First-principles data

r2SCAN+rVV10 gives SrO2 (strontium oxide) (space group I4/mmm) an E_f of -2.16 eV atom⁻¹. When it is measured, the formation enthalpy is -153.6 kcal/mol, or -2.22 eV/atom (298 K).

r2SCAN gives ZrTa3C4 (zirconium tantalum carbide) (space group R-3m) an E_f of -0.79 eV atom⁻¹.

r2SCAN gives Sr3As4 (space group Fdd2) an E_f of -1.15 eV atom⁻¹.

r2SCAN gives orthorhombic CsClO4 an E_f of -0.75 eV atom⁻¹. When CsClO4 (Pnma) is measured, the formation enthalpy is -443.1 kJ/mol (298.15 K, evaluated thermochemical table).

r2SCAN gives MnOs intermetallic (space group Pmma) an E_f of -0.06 eV atom⁻¹.

r2SCANh gives Rb2LiVS4 (space group Fddd) an E_f of -1.41 eV atom⁻¹.

r2SCAN gives Mn4Al11 (space group P-1) an E_f of -0.22 eV atom⁻¹. When it is measured, the formation enthalpy is -318.1 kJ/mol, or -0.2198 eV/atom.

r2SCAN predicts that Sr3(BO3)2 (space group R-3c) has an E_f of -3.10 eV atom⁻¹.

r2SCAN predicts that Sr4Hf3O10 (strontium hafnium oxide) (space group I4/mmm) has an E_f of -3.54 eV atom⁻¹.

r2SCAN gives Fe3B2 (iron boride) (space group P4/mbm) an E_f of -0.26 eV atom⁻¹.

r2SCAN predicts that ZrSe5 (zirconium selenide) (space group Cmcm) (non-spin-polarized) has an E_f of -0.79 eV atom⁻¹.

r2SCAN predicts that eta-Fe5Si3 has an E_f of -0.24 eV atom⁻¹. In the lab, it shows a formation enthalpy of -0.3171 eV/atom.

r2SCAN predicts that Co2MnSi (cobalt manganese silicide) (space group P4/mmm) has an E_f of -0.41 eV atom⁻¹. In experiments on Co2MnSi (Fm-3m), the formation enthalpy is -169.6 kJ/mol (powder, 298 K, high-temperature direct synthesis calorimetry).

r2SCAN predicts that stannite CuZn2GaS4 has an E_f of -0.84 eV atom⁻¹.

r2SCAN predicts that barium tetragermanate-type BaSi4O9 (space group P321) has an E_f of -3.08 eV atom⁻¹.

PBEsol gives NiAs-type ScTe an E_f of -1.23 eV atom⁻¹.

r2SCAN+U predicts that Na8Ti5O14 (space group P-1) has an E_f of -2.75 eV atom⁻¹. Experimentally, Na8Ti5O14 (phase not stated) has a formation enthalpy of -1750 kcal/mol (298 K).

r2SCAN gives Sr10MnRu4O20 (space group I4/m) an E_f of -2.44 eV atom⁻¹.

r2SCAN predicts that NiMn2S4 (nickel manganese sulfide) (space group Imma) has an E_f of -0.79 eV atom⁻¹.

r2SCAN gives Fe3Ni2 intermetallic (space group P4/mmm) an E_f of -0.07 eV atom⁻¹.

r2SCAN predicts that YMnNi4 intermetallic (space group F-43m) has an E_f of -0.31 eV atom⁻¹.

OFR2 predicts that PaCo3 intermetallic (space group Pm-3m) has an E_f of -0.29 eV atom⁻¹.

PBE0 gives ScGaO3 (space group C2/m) an E_f of -2.87 eV atom⁻¹.

HSE06 predicts that CdAsP (space group Pna21) has an E_f of -0.14 eV atom⁻¹.